First-principles data

DFT (PBE) gives CaTi4S8 (space group R-3m) a volume of 21.3 Å³/atom.
RPBE gives NiCuSn₂ (space group Pnnm, No. 58) a volume of 18.8 Å³/atom.
DFT (PBEsol) predicts that Mg2Cu3O5 (space group I-4m2) has a volume of 11.4 Å³/atom.
r²SCAN+D3(BJ) gives aluminum antimonide a volume of 29.0 Å³/atom. Experiment gives AlSb (F-43m) a volume of 28.86 Å³/atom (diffraction).